Li2O [P42/mnm] was studied in r2SCAN, where its cell volume per atom equals 9.4 Å3/atom. In experiments on Li2O (Fm-3m), the volume is 8.23 Å³/atom (diffraction).
Within PBEsol, W3MoSi8 [Cmmm, orthorhombic] is found to have a cell volume per atom of 13.4 Å3/atom.
Within PET-OMat-S (machine-learned potential), Pt5Ni4Ag [P4/mmm, tetragonal] is found to have a cell volume per atom of 14.0 Å3/atom.
FeCu2Ga [P4/mmm] was studied in r2SCAN (remark: doubtful), where its cell volume per atom equals 12.2 Å3/atom.
Within r2SCAN, SrPbMo2O8 [I-4, tetragonal] (+0.8% uniaxial strain along [001]) is found to have a cell volume per atom of 14.9 Å3/atom.
YCu2P2Te2O4 [I4/mmm] was studied in r2SCAN+D3(BJ), where its cell volume per atom equals 15.5 Å3/atom.
Within r2SCAN+D3(BJ)-ATM, C8H8OS2 [P-1] (+0.5% biaxial strain in the (001) plane) is found to have a cell volume per atom of 10.4 Å3/atom. When unstrained C8H8OS2 (P-1) is measured, the volume is 10.56 Å³/atom (123 K, diffraction).
Ta2Ni3PdAu2 [C222, orthorhombic] was studied in PBEsol, where its cell volume per atom equals 14.1 Å3/atom.
Within LDA, PuTl3 [Pm-3m, cubic] (+4.5% biaxial strain in the (111) plane) is found to have a cell volume per atom of 26.2 Å3/atom.
Within SCAN, cubic GeTe [Fm-3m, cubic] is found to have a cell volume per atom of 26.2 Å3/atom. When it is measured, the volume is 26.81 Å³/atom (diffraction).
orthorhombic In2W3O12 (+1.5% biaxial strain in the (001) plane) was studied in HSE06, where its cell volume per atom equals 19.4 Å3/atom. Experimentally, unstrained In2W3O12 (Pbcn) has a volume of 18.38 Å³/atom (diffraction).
Within r2SCAN+rVV10, Zr4Cu4Si3Ge [Pm, monoclinic] is found to have a cell volume per atom of 15.5 Å3/atom.
Ca2CoZnO6 [C2/m] was studied in PBEsol, where its cell volume per atom equals 10.7 Å3/atom.
Ti5TaFe6 [Immm, orthorhombic] was studied in SevenNet-l3i5 (machine-learned potential), where its cell volume per atom equals 13.1 Å3/atom.
BaYFe2O5 [P4/mmm, tetragonal] was studied in r2SCAN (remark: doubtful), where its cell volume per atom equals 12.8 Å3/atom. Measurements on BaYFe2O5 (P4/mmm) find a volume of 12.95 Å³/atom (diffraction).
HfZrZn2Ga4 [I4/mmm, tetragonal] (+0.5% biaxial strain in the (110) plane) was studied in PET-OMat-S (machine-learned potential), where its cell volume per atom equals 16.9 Å3/atom.
Within PET-MAD-S 1.6 (machine-learned potential), MgPbZn2Te4 [Amm2] is found to have a cell volume per atom of 34.1 Å3/atom.
Within PBEsol, CdSnO3 [R-3c, rhombohedral] (-2% biaxial strain in the (0001) plane) is found to have a cell volume per atom of 12.2 Å3/atom.
Within r2SCAN, Nb2RuCo3 [R-3m, rhombohedral] (-1.5% biaxial strain in the (0001) plane) is found to have a cell volume per atom of 13.0 Å3/atom.
Ge6Si5C5 [Cm] was studied in r2SCAN, where its cell volume per atom equals 14.7 Å3/atom.
Within r2SCAN, Ga2Al2N3P [R3m] (+0.5% biaxial strain in the (0001) plane) is found to have a cell volume per atom of 12.9 Å3/atom.
GaAl3SbAs3 [P3m1, trigonal] was studied in PBE0, where its cell volume per atom equals 24.4 Å3/atom.
Within PBEsol, K2GaH5 [P4/mmm, tetragonal] (remark: doubtful: two programs disagree under PBEsol) is found to have a cell volume per atom of 14.9 Å3/atom.
Within r2SCAN, TaNbCo4 [P-3m1, trigonal] is found to have a cell volume per atom of 13.0 Å3/atom.
InTeS [P21/c] was studied in r2SCAN, where its cell volume per atom equals 28.1 Å3/atom.
Within r2SCAN, UAg2Ge2 [I4/mmm, tetragonal] is found to have a cell volume per atom of 20.0 Å3/atom.
Within revTPSS, Ta2Pt [I4/mmm, tetragonal] is found to have a cell volume per atom of 16.6 Å3/atom.
Na2H11PO8 [Pmn21, orthorhombic] (-1.5% uniaxial strain along [100]) was studied in PET-OMat-S+D3(BJ) (machine-learned potential), where its cell volume per atom equals 9.4 Å3/atom. Experiment gives unstrained Na2H11PO8 (Pmn21) a volume of 9.40 Å³/atom (diffraction).
Within rVV10, C10H12O8 [P-1, triclinic] (at 4.5 GPa) is found to have a cell volume per atom of 8.0 Å3/atom. When C10H12O8 (P-1) at ambient pressure is measured, the volume is 9.75 Å³/atom (110 K, diffraction).
Within rev-vdW-DF2, Br3F [Cmc21, orthorhombic] is found to have a cell volume per atom of 27.1 Å3/atom.
Ti4MnPd3 [P4/mmm, tetragonal] was studied in PET-OMat-S (machine-learned potential), where its cell volume per atom equals 15.1 Å3/atom.
Within LDA, CdHg3ZnTe5 [R3m] is found to have a cell volume per atom of 32.4 Å3/atom.